Calculated properties

PBEsol run on MnPtNi6 (Fm-3m), +1.5% uniaxial strain along [001] (remark: doubtful) finished: spin polarization near the Fermi level = -47.29 %
PBE0@PBE run on CsKBr2 (R-3m), P = 2 GPa finished: calculated E_g (direct) = 6.569 eV
SevenNet-l3i5 (machine-learned potential) run on ZrV3Si8 (Cm) (remark: without LO-TO splitting) finished: highest-frequency Γ mode without LO–TO splitting = 483 cm⁻¹
PBE run on MnFe2CoNi8 (Pmm2), +1.2% uniaxial strain along [010] finished: longest Co–X distance (X = first-shell neighbor) = 2.564 Å, average Poisson strain = -0.402 %
r²SCAN run on NiAs-type PtBi finished: electronic DOS in a window of about ±0.2 eV centered on the Fermi energy = 0.452 states/eV per atom, average v_F = 9.196 10⁵ m/s
PBE run on HfWV2O8 (Cmmm), AFM, alternating (110) planes finished: V/N = 11.2 Å^3/atom
PBE run on chalcopyrite CuAlSe2 (I-42d) finished: lowest optical phonon frequency at Γ (imaginary shown as negative) = 59.37 cm⁻¹
LDA run on Bi2PtSnO6 (R-3) finished: electronic DOS in a window of about ±0.2 eV centered on the Fermi energy = 0.279 states/eV per atom
PBE run on CaMnAsBi (I4/mmm) finished: ρ = 6.420 g/cc, average nearest-neighbor distance = 2.871 Å, cell parameter a = 4.333 Å, lattice constant c = 20.88 Å, average Ca-site bond length (12 nearest neighbors) = 3.360 Å
PBE run on Fe2Pt2Co3 (I4/mmm) finished: cell parameter a = 2.659 Å, lattice constant c = 25.22 Å, ρ = 12.64 g/cc, average nearest-neighbor distance = 2.558 Å, shortest Fe nearest-neighbour distance = 2.609 Å, longest Fe–X distance (X = first-shell neighbor) = 2.681 Å
PBEsol run on SnGe (P63mc) finished: G_Hill = 29.43 GPa, Young's modulus (Voigt–Reuss–Hill average) = 74.49 GPa, energy difference ΔE with respect to the Pmma phase = -15.58 meV atom⁻¹, polycrystalline Poisson's ratio ν (Hill average) = 0.265, Vickers hardness (empirical model) = 4.444 GPa, aggregate compressional wave velocity V_P = 4.086 km/s
AM05 run on W2MoS9 (P-3m1) finished: V/N = 25.1 Å^3/atom
PBE run on Fe21Pt2C6 (Fm-3m) finished: magnetization M = 1.53 μ_B/atom
PW91 run on Ba3HfSn2O9 (P4/mmm) (remark: doubtful: it includes the strain energy of another functional's geometry) finished: E_f = -2.63 eV/atom
PBEsol run on KSbS2 (C2/c), +3.38% shear deformation between [001] and [010] finished: reciprocal of the direction-averaged inverse hole effective mass = 0.829 m_e, energy difference ΔE with respect to the unstrained lattice = 0.657 meV atom⁻¹, shear stress = 0.217 GPa
PBEsol run on hexagonal Ni2In (P63/mmc) finished: V/N = 13.5 Å^3/atom; vs measured: volume = 12.97 Å³/atom (diffraction)
LDA run on NaLaTi2O6 (Pmm2), P = 5 GPa finished: longest O–X distance (X = first-shell neighbor) = 1.993 Å, dilatation ΔV/V = -2.301 %
MACE-MPA-0 (machine-learned potential) run on AuInS2 (P3m1) finished: G_Hill = 4.18 GPa, Young's modulus (Voigt–Reuss–Hill average) = 12.02 GPa, elastic stiffness constant C11 = 57.37 GPa, elastic stiffness constant C12 = 53.55 GPa, elastic stiffness constant C13 = 14.64 GPa, elastic stiffness constant C33 = 35.05 GPa
PBEsol run on CoCu (Pm-3m) finished: ρ = 9.360 g/cc, average nearest-neighbor distance = 2.417 Å, cell parameter a = 2.790 Å, min. NN distance for Cu = 2.417 Å
HSE06@PBE run on ZrHf2SSe5 (P3m1), +1% uniaxial strain along [0001] finished: calculated E_g (direct) = 2.153 eV
PBEsol run on SnPbZrTiO6 (Pmm2) finished: V/N = 13.5 Å^3/atom
optB88-vdW run on CrAu7 (Fm-3m) finished: magnetization M = 0.55 μ_B/atom
MACE-MPA-0 (machine-learned potential) run on Ag3Cu3Sn2 (Pmm2), +2% equibiaxial strain in (001) finished: V/N = 17.3 Å^3/atom
SevenNet-0 (machine-learned potential) run on BaPbTi2O6 (Pmm2), under uniaxial strain of -2% in the [001] direction (remark: doubtful: it relaxed to a cell whose proportions differ from the given one's by over 8%) finished: energy difference ΔE with respect to the unstrained lattice = 0.127 meV atom⁻¹, uniaxial stress (tension positive) = -0.149 GPa